Simulation summary

Crystal  Symmetry  Case  measured  Method  Remark  Result
NbSn2PtS8  P2/m  sheet, 2 layers  -  r2SCAN+D3(BJ)  doubtful  work function 5.7 eV
HfGeO4  P21212  neutral O interstitial, 24-atom cell, from the pure elements  -  r2SCAN  -  formation energy 2.2 eV
ruthenium oxide RuO2  C2/m, monoclinic  substitutional N on the O site (site 1 of 3), sublattice concentration 1/24  -  r2SCAN+rVV10  doubtful: it includes the strain energy of another functional's geometry  substitution energy 2.3 eV
In7GaAsSb7  P1, triclinic  neutral In vacancy (site 1 of 7), 48 atoms per supercell, pure elements as reference  -  PBEsol  -  formation energy 2.1 eV
La2Cu2Ga  Immm  (100) surface, 4.3 Å film  -  r2SCAN  -  mean distance to the nearest neighbour 2.637 Å; distance between the film's outermost nuclei 2.501 Å; shortest distance between two atoms 2.321 Å
magnesium cadmium zinc selenide MgCd2ZnSe4  P-42m, tetragonal  neutral Zn antisite on the Cd site, supercell of 32 atoms  -  HSE06  -  calculated widest gap near the Fermi level 2.102 eV; calculated gap between filled and empty levels 2.102 eV
Bi2OS2  Cmc21  neutral S vacancy (9-fold site), 30-atom cell  Bi2OS2 (P4/nmm): optical gap 0.99 eV (from a Tauc plot that assumes a direct transition, at an unstated temperature, by diffuse reflectance, on a powder)  PBE0+SOC  -  calculated widest gap near the Fermi level 1.299 eV; calculated gap between filled and empty levels 1.299 eV
wurtzite ZnS  -  substitutional Be on the Zn site, sublattice concentration 1/18  -  HSE06  -  lattice constant a 3.810 Å; lattice constant c 6.244 Å; mean distance from the doped site to its 4 nearest neighbours 2.158 Å; change in volume per atom -1.768 %
NbWMo2Co12  Imm2  -  -  PBEsol  -  density of states within about 0.4 eV of the Fermi level 0.901 states/eV per atom; spin polarisation near the Fermi level -2.45 %; largest spin moment on one atom 0.240 μB
La2PTe  R3m, rhombohedral  (11-20) surface, thickness t = 17.0 Å  -  HSE06  -  calculated band gap 0.0 eV
Ba4TeI4  C2/m  (010) surface, 7.3 Å film  -  PBEsol  -  mean distance to the nearest neighbour 3.337 Å; distance between the film's outermost nuclei 5.282 Å; shortest distance between two atoms 3.259 Å
intermetallic Ta2Nb7  C2/m, monoclinic  (010) surface, thickness t = 4.6 Å  -  HSE06  doubtful  density of states within about 0.2 eV of the Fermi level 1.013 states/eV per atom
zirconium palladium telluride Zr2Pd3Te10  P-1, triclinic  neutral Zr vacancy, 30 atoms per supercell, pure elements as reference  -  PET-OMAD-S (machine-learned potential)  doubtful: it includes the strain energy of another functional's geometry  formation energy 3.6 eV
vacancy-ordered double perovskite Rb2TiBr6  -  neutral Rb vacancy, supercell of 36 atoms  -  PBEsol  doubtful  net spin moment of the cell 0.973 μB
uranium arsenide UAs2  P4/nmm, tetragonal  (100) surface, thickness t = 3.9 Å  -  PBEsol  -  largest spin moment on one atom 0.000 μB
cesium ytterbium bromide Cs2YbBr4  I4/mmm, tetragonal  -  -  mTASK  doubtful  hole mass (harmonic mean over directions) 3.415 m_e
PdAuBi6  R-3  (11-20) surface, 7.0 Å film  -  HSE06  doubtful: it includes the strain energy of another functional's geometry  surface energy 0.4 J/m²
ZrGe2Si3N8  Imm2, orthorhombic  substitutional C on the N site (next to 1 Ge and 3 Si), sublattice concentration 1/16  -  SCAN+rVV10  doubtful: it includes the strain energy of another functional's geometry  substitution energy 3.5 eV
SrPtTeO6  P312, trigonal  (11-20) surface, thickness t = 5.2 Å  -  r2SCAN  -  electron affinity 6.1 eV
Ba3In2Ge4  C2/m  (001) surface, 17.4 Å film  -  r2SCAN+SOC  -  work function 3.5 eV
lanthanum iridium silver antimonide La2Ir3AgSb4  P-4m2, tetragonal  substitutional Pt on the Ir site (4-fold site), sublattice concentration 1/12  -  rev-vdW-DF2  -  density of states within about 0.4 eV of the Fermi level 0.436 states/eV per atom
platinum boride Pt2B  Fddd, orthorhombic  (010) surface, thickness t = 10.7 Å  -  r2SCAN  -  mean distance to the nearest neighbour 2.140 Å; distance between the film's outermost nuclei 9.025 Å; shortest distance between two atoms 2.080 Å
LaPdAuSn2  P4/nmm  (100) surface, 9.2 Å film  -  MGGAC  -  density of states within about 0.2 eV of the Fermi level 0.553 states/eV per atom
C15 TaV2  -  -  volume 15.29 Å³/atom (diffraction)  PET-OMAD-S (machine-learned potential)  -  volume 15 Å³ per atom